monoclinic Li$_{16}$MnFe$_8$B$_7$O$_{32}$ in C2, No. 5 was studied in HSE (remark: the magnetic order is undecided), where its largest atomic moment equals 3.80 μB, its magnetisation equals 0.11 T and its lead of parallel spins over the best other order equals -59 meV per magnetic atom.
orthorhombic VMo$_2$O$_6$ in Pmn2$_1$, No. 31 was studied in r²SCAN+U, where its largest atomic moment equals 1.10 μB, its magnetisation equals 0.59 T and its size of the spin polarisation at Fermi level equals 100 %.
Within r²SCAN, Hf14ZrReO32 in P1 (remark: the magnetic order is undecided) is found to have a largest atomic moment of 0.49 μB, a magnetisation of 0.02 T and a lead of parallel spins over the best other order of 0.0 meV per magnetic atom.
monoclinic FeGe was studied in r²SCAN, where its largest atomic moment equals 2.55 μB, its magnetisation equals 0.93 T, its size of the spin polarisation at Fermi level equals 23 % and its lead of parallel spins over the best other order equals 29 meV per magnetic atom. Experimentally, FeGe (C2/m) has an ordered moment of 1.85 μB (monoclinic (CoGe type), for Fe, 20 K, 4i site). Experimentally, FeGe (cubic B20, P213) has a saturation moment per atom of 0.5 μB.